First-principles data

1. C1 O4 Ti1 [No. 31]: DFT-PBE effective mass of electrons 1.56 m0
2. ordered Mg0.5Cd0.5Se [No. 156], on the lattice of MgZnSe2: DFT (LDA) c11 80.64 GPa, c12 100.5 GPa, c13 76.16 GPa, c33 109.8 GPa, c44 6.91 GPa
3. Mo1 S3 Te1 V1, 2D sheet, +2.4% biaxial strain in its plane: DFT-PBEsol (remark: doubtful) workfunction 5.88 eV
4. TiSiO4 [Cmmm], +3% uniaxial strain along [001]: DFT-HSE06 computed lowest direct band-gap energy E_dir 2.708 eV
5. C2 Si1 W1 [No. 122], +1% biaxial strain in the (001) plane: DFT-PBEsol average DOS within approximately ±0.2 eV of the Fermi level 0.651 states/eV per atom, E_strained − E_unstrained 2.144 meV/atom, avg. in-plane stress (+ = tension) 2.995 GPa
6. Br1 Hg1 [No. 139], +1.6% uniaxial strain along [100], other dimensions held: rev-vdW-DF2 E_strained − E_unstrained 0.349 meV/atom, σ (uniaxial, tension positive) 0.296 GPa
7. Pd3Fe [C2/m]: DFT-PBEsol crystallographic density D_x 11.14 g/cm3, mean nearest-neighbor separation 2.649 angstrom, length of lattice vector a 8.963 angstrom, b 2.722 angstrom, unit cell dimension c 4.677 angstrom, interaxial angle β in the conventional cell 101.4 degrees
8. MnCuSSe, sheet: DFT-PBEsol (remark: not the ground state) average DOS within approximately ±0.2 eV of the Fermi level 0.565 states/eV per atom, spin polarization near E_F 95.15 %, largest on-site spin moment 3.351 μ_B
9. FePS3 [C2/m]: r2SCAN+rVV10 (remark: not the ground state) largest on-site spin moment 3.387 μ_B [experimental value: ordered moment 4.52 μB (monoclinic layered, single crystal, for Fe, 2 K, single-crystal neutron diffraction)]
10. ordered SrZr0.5Ti0.5O3 [No. 123]: DFT-PBE computed energy band gap 1.81 eV
11. D022 TiAl3: DFT-PBE c33 215.2 GPa, c44 91.88 GPa, ν (Hill average) 0.178, speed of sound (longitudinal, polycrystalline) 8.138 km/s, isotropic aggregate V_S 5.095 km/s, Debye temperature from elastic constants 664.1 K [experimental value: C33 217.5 GPa (tetragonal, single crystal), C44 92 GPa (tetragonal, single crystal), Poisson's ratio 0.16 (single crystal), Debye temperature 681 K (single crystal, 295 K, from elastic constants, ultrasonic velocities)]
12. Cu1 Ni1 [No. 51]: DFT (LDA) (remark: doubtful: it includes the strain energy of another functional's geometry) relative energy E_rel (reference: P-6m2 ordering) 29.41 meV/atom
13. hexagonal close-packed Zn, +1.5% biaxial strain in the (11-20) plane: DFT-PBEsol length of lattice vector a 2.635 angstrom, unit cell dimension c 4.843 angstrom, crystallographic density D_x 7.533 g/cm3, mean nearest-neighbor separation 2.595 angstrom, shortest Zn–neighbor distance in the first coordination shell 2.595 angstrom, longest Zn bond length in the first coordination shell 2.868 angstrom [experimental value: unstrained Zn (hexagonal, P63/mmc): a = 2.66, c = 4.94 Å, density 7.133 g/cm³ (293 K)]
14. B1 Mo3 [No. 63]: DFT-PBE Debye temperature from elastic constants 491.5 K
15. TeMoO6 [P4/mmm]: DFT-r2SCAN (remark: doubtful) average DOS within approximately ±0.2 eV of the Fermi level 0.080 states/eV per atom
16. C5 Si3 [No. 215]: PBE+D3(BJ) (remark: doubtful: it includes the strain energy of another functional's geometry) enthalpy of formation 0.12 eV atom⁻¹